First-principles data

When SrPd5 (F-43m, cubic) is calculated with DFT-HSE06, the formation energy is -0.36 eV per atom.
When ScGa3Al3N7 (Cm, monoclinic) (ε_[010] = -4.5%, uniaxial) is calculated with DFT-PBEsol, the effective mass of electrons is 0.29 m0.
When HfZr2Pd4As4 (Pm, monoclinic) ([001] axis strained by +2.25%, remaining dimensions unchanged) is calculated with DFT-r2SCAN, the total energy per atom referenced to zero strain is 6.376 meV/atom and the applied uniaxial stress (σ > 0 for tension) is 4.894 GPa.
We ran DFT-HSE06 on Mo4N3 (I4/mmm, tetragonal) and found that its near-Fermi-level density of states (DOS, window half-width ≈ 0.2 eV) is 0.699 states/eV per atom.
When cytosine monohydrate (C4H7N3O2) (P21/c, monoclinic) is calculated with r2SCAN+rVV10 (remark: doubtful), the effective mass of electrons is 7.45 m0.
We ran rVV10 on C18H10Cl2O2S2 (P-1) (remark: without LO-TO splitting) and found that its highest phonon wavenumber at q = 0 (without LO–TO splitting) is 3130 cm⁻¹.
When manganese aluminum boride MAB phase is calculated with HISS, the magnetic moment is 0.35 Bohr magnetons per atom.
When LuCu2O4 (I41/a) (-2% uniaxial strain along [001]) is calculated with DFT-r2SCAN, the average transverse strain is 0.685 %.
When Sc2SiSe (R-3m, rhombohedral) (ε_[11-20] = -1.5%, uniaxial) is calculated with DFT-r2SCAN, the lattice constant c is 19.43 Å, the volumetric mass density is 3.974 g cm⁻³, the mean distance to the closest neighbouring atom is 2.711 Å, the shortest Sc–neighbor distance in the first coordination shell is 2.686 Å, the longest center-to-vertex distance in the Sc coordination polyhedron is 2.809 Å and the average transverse strain is 0.423 %.
We ran DFT-r2SCAN on Mg6Si2NF (Fm-3m) (-1.6% biaxial strain in the (111) plane) and found that its volume is 15.1 Å³ per atom.
We ran MGGAC on HfZrVS6 (R3) and found that its magnetic moment is 0.11 Bohr magnetons per atom.
When ZrPtGa (P-62m) is calculated with DFT-PBEsol, the near-Fermi-level density of states (DOS, window half-width ≈ 0.2 eV) is 0.247 states/eV per atom.
We ran DFT-PBEsol on In2Al3PAs4 (Imm2) and found that its longest center-to-vertex distance in the Al coordination polyhedron is 2.478 Å.
We ran DFT-PBEsol on LaPtIn4Ga2 (P4/mmm) (+3% biaxial strain in the (001) plane, other dimensions held) and found that its near-Fermi-level density of states (DOS, window half-width ≈ 0.2 eV) is 0.339 states/eV per atom, its total energy per atom referenced to zero strain is 19.69 meV/atom and its mean biaxial stress (tension positive) is 4.429 GPa.
When NiRu6Al (P4/mmm, tetragonal) is calculated with DFT-r2SCAN, the C33 is 400.4 GPa, the C44 is 155.3 GPa, the Poisson's ratio (Voigt–Reuss–Hill average) is 0.311, the isotropic aggregate V_P is 6.416 km s⁻¹, the polycrystalline shear wave velocity is 3.358 km s⁻¹ and the Debye temperature (elastic) is 472.8 K.
We ran MEAM (force field) on Co7Al (Fm-3m, cubic) ((001)-plane biaxial strain: +1.5%) and found that its volume is 12.0 Å³ per atom.
We ran optPBE-vdW on Cs2LiMnCl6 (Fm-3m, cubic) and found that its magnetic moment is 0.40 Bohr magnetons per atom.
We ran DFT-r2SCAN on Rb3CrS4 (I-43m, cubic) (remark: doubtful: it includes the strain energy of another functional's geometry) and found that its formation energy is -1.12 eV per atom.
When Nb9Cu (Cmmm) is calculated with DFT-r2SCAN, the volume is 17.4 Å³ per atom.
We ran MS2 on CrPt2Ga (P4/mmm, tetragonal) (remark: doubtful: it includes the strain energy of another functional's geometry) and found that its formation energy is -0.49 eV per atom.
We ran SevenNet-l3i5 (machine-learned potential) on Ba2TcSe4 (I4/mmm) (remark: doubtful: it relaxed to a cell whose proportions differ from the given one's by over 8%) and found that its volume is 29.5 Å³ per atom.
We ran rVV10 on C12H12CrO6 (R3, rhombohedral) and found that its volume is 9.6 Å³ per atom. When it is measured, the volume is 10.30 Å³/atom (293 K, diffraction).
When TaCo (P4/mmm, tetragonal) is calculated with DFT-PBEsol, the near-Fermi-level density of states (DOS, window half-width ≈ 0.2 eV) is 1.017 states/eV per atom, the average electron speed at the Fermi level is 4.306 10⁵ m/s, the Voigt–Reuss–Hill shear modulus is 61.86 GPa, the aggregate Young's modulus Y (VRH) is 171.1 GPa, the C11 is 336.2 GPa and the C12 is 182.8 GPa.
When ordered CdSe0.2Te0.8 (I-4, tetragonal) is calculated with DFT-PBEsol, the calculated lowest direct bandgap is 0.579 eV. Experimentally, CdSe0.2Te0.8 (alloy, F-43m) has a band gap of 1.43 eV (photoluminescence).